First-principles data

Li2HgSe (lithium mercury selenide) [Fm-3m]; DFT-HSE06; formation energy -0.75 eV atom⁻¹
ZrNi2Si2 (zirconium nickel silicide) [I4/mmm], uniaxial [001] strain of +1.5%; PET-OMAD-S (machine-learned potential); E_strained − E_unstrained 1.251 meV atom⁻¹; σ (uniaxial, tension positive) 1.426 GPa
AgCuIn2Te4 (silver copper indium telluride) [I-42m], under biaxial strain of +1% in the (001) plane; PET-OMat-S (machine-learned potential); E_strained − E_unstrained 0.883 meV atom⁻¹; half-trace of the in-plane stress tensor (compression negative) 0.427 GPa
MgHgO2 [C2/c]; HLE17; effective mass of electrons 0.48 m_e
intermetallic Co6ZnGaSn4 [P6/mmm]; HSE12s; calculated band gap 0.00 eV
intermetallic MgZr3 [Cmcm]; DFT-r2SCAN; K0 79 GPa
InAlS3 (indium aluminum sulfide) [R3c], uniaxial [0001] strain of -3%; DFT-PBEsol; lowest q = 0 optical phonon frequency ν_opt (minus sign if imaginary) 86.53 cm-1; directionally averaged lattice thermal conductivity κL at 300 K 4.274 W/mK; κ_lat ⊥ c at 300 K 3.890 W/mK; lattice thermal conductivity parallel to c (300 K) 5.041 W/mK; Tr(κL)/3 at 300 K with zero isotopic mass variance 4.283 W/mK
kesterite Cu2ZnSnSe4 [I-4], under biaxial strain of +1% in the (100) plane; B3LYP; calculated minimum direct band gap 1.003 eV [measured: unstrained Cu2ZnSnSe4 (I-4): band gap = 1.0 eV]
YFe2GeSi [I4mm]; DFT-PBEsol (remark: without LO-TO splitting); highest-frequency Γ mode without LO–TO splitting 432 cm-1
Ba2PtO4 (barium platinum oxide) [Cmmm]; DFT-r2SCAN; hole effective mass (harmonic mean over directions) 1.140 m_e
Sc3N2 (scandium nitride) [R-3m]; DFT-r2SCAN; formation energy -1.74 eV atom⁻¹
Rh2CuGe (rhodium copper germanide) [Fm-3m]; DFT-r2SCAN; volume 13.0 A^3/atom
PbAl2O4 (lead aluminum oxide) [P6322]; DFT-HSE06; volume 14.2 A^3/atom [measured: PbAl2O4 (P1): volume = 14.14 Å³/atom (diffraction)]
FeCo2PtN (iron cobalt platinum nitride) [P4/mmm]; DFT-HSE06; K0 178 GPa
Sr2NiAgSi6 (strontium nickel silver silicide) [Amm2]; DFT-PBEsol; formation energy -0.42 eV atom⁻¹
ordered RbMg0.5Cd0.5As [P-4m2], lattice fixed to that of K2MgCdAs2; DFT-r2SCAN; calculated minimum direct band gap 1.199 eV
Ga2Se3S2 [Cm]; r2SCAN+D3(BJ); effective mass of electrons 0.25 m_e
Mg2SiSe4 [I-42m]; PET-OMat-S (machine-learned potential) (remark: without LO-TO splitting); highest-frequency Γ mode without LO–TO splitting 417 cm-1
Ba2CuPtGe6 (barium copper platinum germanide) [Amm2]; DFT-PBEsol; formation energy -0.56 eV atom⁻¹
BePbSb2 (beryllium lead antimonide) [I-42d], under biaxial strain of -1% in the (100) plane; DFT-PBEsol (remark: without LO-TO splitting); highest-frequency Γ mode without LO–TO splitting 494 cm-1
V2PdCuS4 (vanadium palladium copper sulfide) [P-3m1]; DFT-PBEsol; formation energy -0.79 eV atom⁻¹
Cu2CdSnSe2S2 [Fmm2]; r2SCAN+D3(BJ)+SOC; mixing enthalpy with respect to I-42m Cu2CdSnSe4 and I-42m Cu2CdSnS4 5.128 meV atom⁻¹
Ba2SrW2O9 (barium strontium tungsten oxide) [R-3m]; DFT-r2SCAN; effective mass of electrons 0.97 m_e
LaRu2Si2N [I4/mmm]; HISS+SOC; volume 15.7 A^3/atom